Calculated properties

tetragonal Rb<sub>2</sub>SbH (I4mm, tetragonal); r2SCAN+rVV10; volume per atom 41.0 Å³ per atom
rhombohedral Ta<sub>2</sub>Zr<sub>2</sub>LiC<sub>3</sub>O<sub>2</sub> (R-3m, rhombohedral); r²SCAN; formation energy from the elements -1.66 eV atom⁻¹
orthorhombic HfY<sub>2</sub>S<sub>5</sub> (Pnma, orthorhombic); r²SCAN; modulus of elasticity in shear 50 GPa; modulus of elasticity in tension 126 GPa
ε-Bi2O3 (Pccn); r2SCAN+rVV10; volume per atom 17.3 Å³ per atom [measured: volume = 17.62 Å³/atom (293 K, diffraction)]
monoclinic ordered Ge<sub>0.05</sub>Si<sub>0.95</sub>C(010) slab (Pm, monoclinic); HSE06, as a correction to r2SCAN+rVV10; HSE06-calculated ionization energy (IE) 6.17 eV; EA (HSE06) 3.11 eV
MnAs2 (Pnnm); r²SCAN; largest atom-resolved magnetic moment 3.26 μ_B; saturation magnetisation μ_0M_s 0.00 T; modulus of the electron spin polarization P(E<sub>F</sub>) 0.00 %; min(E<sub>non</sub>-FM) − E<sub>FM</sub> -34 meV per magnetic atom
ScHfO3F (P21/c); r2SCAN+rVV10; formation energy from the elements -4.00 eV atom⁻¹
orthorhombic Th<sub>2</sub>Cs<sub>2</sub>Se<sub>5</sub> (Cmc2<sub>1</sub>, orthorhombic); r2SCAN+rVV10; compression modulus 28 GPa
tetragonal Ga<sub>2</sub>Ni<sub>2</sub>YCa(001) slab (P4mm, tetragonal), no spin; r²SCAN; specific surface energy 0.60 J m⁻²
rhombohedral ordered Hg<sub>0.5</sub>Zn<sub>0.5</sub>O (R-3m, rhombohedral); r²SCAN; volume per atom 13.4 Å³ per atom
rhombohedral MgSb<sub>8</sub> (R-3, rhombohedral); r2SCAN+rVV10; modulus of elasticity in shear 24 GPa; modulus of elasticity in tension 61 GPa
monoclinic Sc<sub>3</sub>YO<sub>6</sub> (P2<sub>1</sub>/m, monoclinic); r²SCAN; compression modulus 182 GPa